Calculated properties

Compound; Space group; System; Method; Remark; Result; experimental value
InSiTe3; -; neutral V_Te in a sheet, 30-site supercell; HSE06 hybrid DFT; -; "theoretical maximum bandgap in the neighbourhood of the Fermi energy 1.478 eV; theoretical HOMO-LUMO energy gap ΔEHL 1.478 eV"; -
monoclinic ScIn3S6; P21/m; -; HSE06 hybrid DFT; -; "theoretical maximum bandgap in the neighbourhood of the Fermi energy 2.079 eV; theoretical HOMO-LUMO energy gap ΔEHL 2.079 eV"; -
trigonal ordered Hg0.5Zn0.5Se; P3m1; Cd_Zn (site 4 of 4), sublattice concentration 1/12; ωB97X; -; "theoretical maximum bandgap in the neighbourhood of the Fermi energy 4.885 eV; theoretical HOMO-LUMO energy gap ΔEHL 4.885 eV"; -
cubic RbMgCl3; -; Pb_Mg, sublattice concentration 1/7; HSE06 hybrid DFT; -; "theoretical maximum bandgap in the neighbourhood of the Fermi energy 5.543 eV; theoretical HOMO-LUMO energy gap ΔEHL 5.543 eV"; -
tetragonal CuBS2; I-42d; As_B, sublattice concentration 1/10; DD-RSH-CAM; -; "theoretical maximum bandgap in the neighbourhood of the Fermi energy 1.925 eV; theoretical HOMO-LUMO energy gap ΔEHL 1.925 eV"; undoped CuBS2 (I-42d): band gap 3.61 eV (powder, UV-Vis diffuse reflectance)
rhombohedral Sr2AsI; R-3m; -; r2SCANh; -; "theoretical maximum bandgap in the neighbourhood of the Fermi energy 2.316 eV; theoretical HOMO-LUMO energy gap ΔEHL 2.316 eV"; -
hexagonal NaAgF2; P63/mmc; K_Na, sublattice concentration 1/8; r2SCAN+D4; -; "theoretical maximum bandgap in the neighbourhood of the Fermi energy 1.753 eV; theoretical HOMO-LUMO energy gap ΔEHL 1.753 eV"; -
hexagonal ZnTe; P6422; -; mBJ; -; "theoretical maximum bandgap in the neighbourhood of the Fermi energy 1.502 eV; theoretical HOMO-LUMO energy gap ΔEHL 1.502 eV"; ZnTe (zinc blende, F-43m): band gap 2.25 eV
monoclinic Ga3Al3P5Sb; Cm; -; TASK; -; "theoretical maximum bandgap in the neighbourhood of the Fermi energy 1.432 eV; theoretical HOMO-LUMO energy gap ΔEHL 1.432 eV"; -
tetragonal RbK2Mn2F7; I4/mmm; -; HISS; not the ground state; "theoretical maximum bandgap in the neighbourhood of the Fermi energy 5.034 eV; theoretical HOMO-LUMO energy gap ΔEHL 5.034 eV; maximum spin magnetic moment on a single atom 4.455 Bohr magnetons"; -
rhombohedral Sr2CaP2O8; R-3m; As_P, sublattice concentration 1/8; DD-RSH-CAM; -; "theoretical maximum bandgap in the neighbourhood of the Fermi energy 9.484 eV; theoretical HOMO-LUMO energy gap ΔEHL 9.484 eV"; -
Ga5Al2As6Sb; R3m; -; HSE06 hybrid DFT; -; "theoretical maximum bandgap in the neighbourhood of the Fermi energy 0.646 eV; theoretical HOMO-LUMO energy gap ΔEHL 0.646 eV"; -
tetragonal Al2SiTe; I-42d; Ga_Al, sublattice concentration 1/16; DD-r2SCANH; -; "theoretical maximum bandgap in the neighbourhood of the Fermi energy 1.713 eV; theoretical HOMO-LUMO energy gap ΔEHL 1.713 eV"; -
Pb2CdSeTe2; P3m1; -; HSE06 hybrid DFT; -; "theoretical maximum bandgap in the neighbourhood of the Fermi energy 0.729 eV; theoretical HOMO-LUMO energy gap ΔEHL 0.729 eV"; -
tetragonal Si9C; I-4; neutral V_Si (site 1 of 3), 30-site supercell; DD-r2SCANH; -; "theoretical maximum bandgap in the neighbourhood of the Fermi energy 0.283 eV; theoretical HOMO-LUMO energy gap ΔEHL 0.283 eV"; -
rhombohedral PrC3O6H3; R3m; -; HSEsol; doubtful; theoretical maximum bandgap in the neighbourhood of the Fermi energy 4.897 eV; -
monoclinic BaBiO3; C2/m; -; HSE06 hybrid DFT; -; "theoretical maximum bandgap in the neighbourhood of the Fermi energy 0.708 eV; theoretical HOMO-LUMO energy gap ΔEHL 0.708 eV"; -
rhombohedral Ga7Te10; R32; Na_Ga (site 1 of 3), sublattice concentration 1/14; HSE06 hybrid DFT; -; "theoretical maximum bandgap in the neighbourhood of the Fermi energy 1.235 eV; theoretical HOMO-LUMO energy gap ΔEHL 1.235 eV"; -
trigonal Mg3Nb6O11; P-3m1; -; MS0; -; "theoretical maximum bandgap in the neighbourhood of the Fermi energy 0.478 eV; theoretical HOMO-LUMO energy gap ΔEHL 0.478 eV"; -
triclinic K4PdP2S8; P-1; Te_S (site 1 of 4), 12.5% Te substitution; HSE06 hybrid DFT; -; "theoretical maximum bandgap in the neighbourhood of the Fermi energy 2.490 eV; theoretical HOMO-LUMO energy gap ΔEHL 2.490 eV"; -
trigonal MgZn3S3Te; P3m1; neutral Te_S (site 3 of 6), 48-site supercell; AK13; -; "theoretical maximum bandgap in the neighbourhood of the Fermi energy 1.866 eV; theoretical HOMO-LUMO energy gap ΔEHL 1.866 eV"; -
monoclinic CuInGeO4; Cc; Sn_Ge, sublattice concentration 1/4; r2SCAN meta-GGA; -; "theoretical maximum bandgap in the neighbourhood of the Fermi energy 0.256 eV; theoretical HOMO-LUMO energy gap ΔEHL 0.256 eV"; -
monoclinic SrScAgTe3; P21/m; Cu_Ag, sublattice concentration 1/4; HSE06 hybrid DFT; -; "theoretical maximum bandgap in the neighbourhood of the Fermi energy 1.043 eV; theoretical HOMO-LUMO energy gap ΔEHL 1.043 eV"; -
β′-MoO3; -; -; SOGGA11; -; "theoretical maximum bandgap in the neighbourhood of the Fermi energy 1.846 eV; theoretical HOMO-LUMO energy gap ΔEHL 1.846 eV"; MoO3 (α, orthorhombic): band gap 3.0 eV (bulk, approximate value)